Simulation summary

We ran revTPSS on CoSc4Zn3 [#123] (remark: the magnetic order is undecided) and found that its largest atomic moment is 0.93 μB, its magnetisation is 0.03 T, its size of the spin polarisation at Fermi level is 5 % and its lead of parallel spins over the best other order is -1 meV per magnetic atom.
We ran r2SCAN+rVV10 on YAl3Ge3 [R-3] and found that its elongation of the equilibrium shape is 1.13, its flatness of the equilibrium shape is 1, its share of the equilibrium shape on its main form of face is 66 %, its mean surface energy of the equilibrium shape is 0.912 J/m², its formation energy of a 5 nm particle is -0.182 eV per atom and its sphericity of the equilibrium shape is 0.89.
When HfO48Pt7Sr8Te8 [#149] is calculated with r2SCANh, the net moment is 0.00 μB/atom.
We ran r2SCAN meta-GGA on a (221) slab of Mn3Ni5 [#65] (remark: on (221), next to Mn and Ni) and found that its energy of CH4's fragments side by side in r2SCAN is -0.33 eV.
When a (10-10) slab of CoOSSr [#186] is calculated with r2SCAN+rVV10, the ionization energy is 4.48 eV.
When a (112) slab of AsCuGeTe [#24] is calculated with the study of adsorption in HSE06 (starting from r2SCAN+rVV10's structures), the adsorption energy of C by HSE06 is 3.41 eV.
When a (011) slab of Ba2S2SiTe2 [#11] is calculated with HSE06, as a correction to r2SCAN+rVV10 (remark: about 0.7 eV more on a face of like energy; the crystal distorts in a learned potential), the ionisation energy by HSE06 is 4.60 eV and the electron affinity by HSE06 at the most stable face is 2.51 eV.
When BaBi2O4 [#12] (scheme: MBD-FI, parts: layers) is calculated with HSE06 without dispersion (on r2SCAN+rVV10's structures), the exfoliation energy in HSE06 without a dispersion term is 0.7 meV/Å².
We ran BEEF-vdW on TaW [#227] and found that its energy of formation is -0.07 eV/atom.
We ran r2SCAN+U on HfNi16O48Si15 [#1] and found that its volume is 10.5 Å³/atom.
When YTOS [#139] is calculated with r2SCAN meta-GGA, the depth of the self-trapped hole's level is 0.56 eV and the hole self-trapping energy is 0.02 eV.
When CoCu2O2S2Sr2 [#139] is calculated with r2SCAN+rVV10, the energy of formation is -1.60 eV/atom.
When CuMoTi2 [#225] is calculated with r2SCAN meta-GGA, the volume is 14.9 Å³/atom.
We ran r2SCAN meta-GGA on Nb3Se3S [P63/m] and found that its elongation of the equilibrium shape is 1.12, its flatness of the equilibrium shape is 1, its share of the equilibrium shape on its main form of face is 58 %, its mean surface energy of the equilibrium shape is 0.71 J/m², its formation energy of a 5 nm particle is -0.990 eV per atom and its sphericity of the equilibrium shape is 0.94.
When magnesium metasilicate [#15] is calculated with r2SCAN meta-GGA (remark: without LO-TO splitting), the top optical phonon is 1181 cm-1. In experiments on MgSiO3 (R-3), the highest zone-centre phonon is 802 cm⁻¹ (powder, 293 K, Raman spectroscopy).
When In4La9 [#87] is calculated with r2SCAN meta-GGA (remark: the magnetic order is undecided), the largest atomic moment is 0.09 μB, the magnetisation is 0.02 T and the size of the spin polarisation at Fermi level is 14 %.
When Au2GaSr [#62] (compare: mixture) is calculated with RPBE against the same mixture relaxed again, the energy in RPBE above the mixture of its competing phases is 30 meV per atom.
When a (010) slab of BaRh2Si9 [#15] is calculated with r2SCAN meta-GGA, the surface energy is 1.09 J/m2.
When HfMg6O8 [#225] is calculated with r2SCAN meta-GGA, the net moment is 0.00 μB/atom.
We ran r2SCAN+rVV10 on a neutral O vacancy in calcite-type AlBO3 [R-3c] (O-rich) and found that its defect formation energy is 7.30 eV.
We ran r2SCAN+rVV10 on HfBi2 [Pnnm] and found that its volume is 26.4 Å³/atom.
When Ho2MgO6Ti [#14] is calculated with HSE06 hybrid DFT, the energy of formation is -3.44 eV/atom.
When a (010) slab of GaPY2 [#63] is calculated with r2SCAN meta-GGA, the surface energy is 0.87 J/m2.
We ran HSE06 hybrid DFT on AgPd3S4 [#84] and found that its calculated band gap is 0.00 eV.
We ran r2SCAN meta-GGA on a (121) slab of Be15MnP32Sn16 [#81] (remark: may be polar) and found that its surface energy is 1.03 J/m2.
We ran r2SCAN+rVV10 on Tl2Cu2GeSe4 [Ibam] and found that its net moment is 0.00 μB/atom.
When Cu in an interstitial position (Cu_i) in tetragonal perovskite strontium hafnate is calculated with the study of a defect (r2SCAN, against HSE06's band edges), the defect's formation energy in mid-gap, under the growth that favours it is 2.91 eV and the interstitial's formation energy in mid-gap, from its element is 2.91 eV.
We ran r2SCAN meta-GGA on Li3MnGa4 [I4/mmm] and found that its shear modulus is 34 GPa and its Young's modulus is 83 GPa.
When Au2Gd [#139] is calculated with r2SCAN meta-GGA, the share of the equilibrium shape on {001} is 7.8 %.
We ran r2SCAN+rVV10 on Mg4CoIn7Sn4As16 [I-4] and found that its largest atomic moment is 1.98 μB, its magnetisation is 0.03 T, its size of the spin polarisation at Fermi level is 96 % and its lead of parallel spins over the best other order is 19 meV per magnetic atom.
When lithium cobalt arsenate [#62] is calculated with r2SCAN+U, the shear modulus is 48 GPa and the Young's modulus is 123 GPa.
When Tb2Ni2Al [Immm] is calculated with r2SCAN meta-GGA (remark: 4f levels left out), the calculated band gap is 0.00 eV.